Simulation summary

EAM (force field) gives Fe2PtNi (Pmmm) (remark: without LO-TO splitting) a highest zone-center phonon of 280 cm⁻¹.

CHGNet 0.3.0+D3(BJ) (machine-learned potential) predicts that Al4SSeTe2 (P3m1) ((0001) plane strained biaxially by -1.5%) (remark: without LO-TO splitting) has a highest zone-center phonon of 416 cm⁻¹.

MACE-MPA-0 (machine-learned potential) predicts that O6Sn2TiZr (P4mm) (remark: without LO-TO splitting) has a highest zone-center phonon of 808 cm⁻¹.

PET-OMat-S+D3(BJ) (machine-learned potential) predicts that MoSe4W (P-6m2) ((0001) plane strained biaxially by +1.5%) (remark: without LO-TO splitting) has a highest zone-center phonon of 342 cm⁻¹.

MACE-MPA-0 (machine-learned potential) gives Mg8S4Se3Te (P3m1) (remark: without LO-TO splitting) a highest zone-center phonon of 376 cm⁻¹.

PET-MAD-S 1.6 (machine-learned potential) gives AlB2-type ZrB2 (P6/mmm) (-3.6% biaxial strain in the (0001) plane, other dimensions held) (remark: without LO-TO splitting) a highest zone-center phonon of 810 cm⁻¹.

r2SCAN predicts that CsCl-type RuSi (Pm-3m) (remark: without LO-TO splitting) has a highest zone-center phonon of 237 cm⁻¹.

PET-OMat-S (machine-learned potential) gives Co3Cu5Ru2 (P-6m2) (remark: without LO-TO splitting) a highest zone-center phonon of 275 cm⁻¹.

PET-OMat-S (machine-learned potential) gives F2Ni (P42/mnm) (constrained to the VF2 lattice) (remark: without LO-TO splitting) a highest zone-center phonon of 408 cm⁻¹.

rigid-ion Morse (force field) gives MgO8Sc4Zn (F-43m) (remark: without LO-TO splitting) a highest zone-center phonon of 740 cm⁻¹.

CHGNet 0.3.0 (machine-learned potential) gives KRbMn2O3 (R-3m) (remark: not the ground state; without LO-TO splitting) a highest zone-center phonon of 449 cm⁻¹.

PET-OMat-S (machine-learned potential) predicts that O3TiY (Pm-3m) (remark: without LO-TO splitting) has a highest zone-center phonon of 677 cm⁻¹. Measurements on O3TiY (Pnma) find a highest zone-centre phonon of 650 cm⁻¹ (single crystal, 80 K, polarized Raman scattering).

PBE+D3(BJ) gives Al2SSe (P-6m2) ((0001) plane strained biaxially by +1.6%) (remark: without LO-TO splitting) a highest zone-center phonon of 473 cm⁻¹.

r2SCAN predicts that WC-type NNb (P-6m2) (under uniaxial strain of -0.5% in the [0001] direction) (remark: without LO-TO splitting) has a highest zone-center phonon of 543 cm⁻¹.

PBEsol predicts that RuSiV (F-43m) (remark: without LO-TO splitting) has a highest zone-center phonon of 291 cm⁻¹.

GFN1-xTB (tight binding) gives 3R-MoSSe (R3m) (remark: doubtful: it relaxed to a cell whose proportions differ from the given one's by over 8%; without LO-TO splitting) a highest zone-center phonon of 364 cm⁻¹. When MoSSe (P3m1) is measured, the highest zone-centre phonon is 442 cm⁻¹ (film, 1 layer, 10 K, Raman).

MACE-MPA-0 (machine-learned potential) predicts that CrMoN2 (P4/mmm) (remark: without LO-TO splitting) has a highest zone-center phonon of 349 cm⁻¹.

PBEsol predicts that I6Na2PbSn (P4/mmm) (at 6 gigapascals) (remark: without LO-TO splitting) has a highest zone-center phonon of 177 cm⁻¹.

PBE gives H2Sr (Fm-3m) (remark: without LO-TO splitting) a highest zone-center phonon of 847 cm⁻¹.

PBEsol gives Si2TaTi (P-6m2) (uniaxially strained by +2.4% along [001], zero transverse strain) (remark: without LO-TO splitting) a highest zone-center phonon of 405 cm⁻¹.

MACE-MPA-0 (machine-learned potential) gives Cu5Pt (R-3m) (remark: without LO-TO splitting) a highest zone-center phonon of 227 cm⁻¹.

PET-OMat-S (machine-learned potential) gives NiW (P4/mmm) (remark: without LO-TO splitting) a highest zone-center phonon of 218 cm⁻¹.

PBEsol gives ZnS (F-43m) (on the lattice of ZnSe) (remark: without LO-TO splitting) a highest zone-center phonon of 208 cm⁻¹. Experimentally, unstrained ZnS (F-43m) has a highest zone-centre phonon of 276.9 cm⁻¹ (inelastic neutron scattering at room temperature).

PET-OMat-S (machine-learned potential) gives CoS2Se2V2 (Cm) (remark: without LO-TO splitting) a highest zone-center phonon of 408 cm⁻¹.

PET-MAD-S 1.6 (machine-learned potential) gives CdSe2Zn (Pmc21) (constrained to the CdZnS2 lattice) (remark: without LO-TO splitting) a highest zone-center phonon of 274 cm⁻¹.

PBEsol gives a sheet of SnBr2 (remark: without LO-TO splitting) a highest zone-center phonon of 167 cm⁻¹.

LDA predicts that AlIn3PSb3 (R3m) (remark: without LO-TO splitting) has a highest zone-center phonon of 356 cm⁻¹.

PET-MAD-S 1.6+D3(BJ) (machine-learned potential) gives AlN2Y (P4/mmm) (constrained to the ScAlN2 lattice) (remark: without LO-TO splitting) a highest zone-center phonon of 830 cm⁻¹.

MACE-MPA-0 (machine-learned potential) gives Y2PbZrO6 (R32) (remark: without LO-TO splitting) a highest zone-center phonon of 623 cm⁻¹.

r2SCAN gives rock salt AlN ((111) plane strained biaxially by +0.8%) (remark: without LO-TO splitting) a highest zone-center phonon of 457 cm⁻¹. In the lab, AlN (F-43m) shows a highest zone-centre phonon of 646 cm⁻¹ (film, infrared spectroscopic ellipsometry).

LDA predicts that O2SnTeTi (Pmm2) (remark: without LO-TO splitting) has a highest zone-center phonon of 797 cm⁻¹.

PBE predicts that Al4As3P (Pmm2) (remark: without LO-TO splitting) has a highest zone-center phonon of 403 cm⁻¹.